crystal & symmetry & case & functional & remark & volume [Å³ per atom] & expt. \\
\hline
Al5CoRh & R3m, No. 160 & - & PET-OMat-S (machine-learned potential) & - & 14.7 & - \\
BaCa3S4 & Cmmm, No. 65 & Imma atomic arrangement & PET-OMat-S (machine-learned potential) & - & 26.0 & - \\
AgNi3 & I4/mmm, No. 139 & - & EAM (force field) & - & 12.8 & - \\
CoCuPt2 & P4/mmm, No. 123 & - & WC & - & 13.2 & - \\
Co3Ge2Si2Zr & Pm, No. 6 & - & HSE06 hybrid DFT & doubtful: it relaxed to a cell whose proportions differ from the given one's by over 8% & 13.6 & - \\
perovskite LaLuO3 & - & - & SevenNet-0 (machine-learned potential) & - & 14.7 & - \\
MgBe7S5Se3 & P3m1 & - & r2SCAN+rVV10 & - & 16.3 & - \\
FeGa & Pm-3m & - & GGA-PBEsol & - & 11.6 & FeGa (R-3m): volume 13.33 Å³/atom (diffraction) \\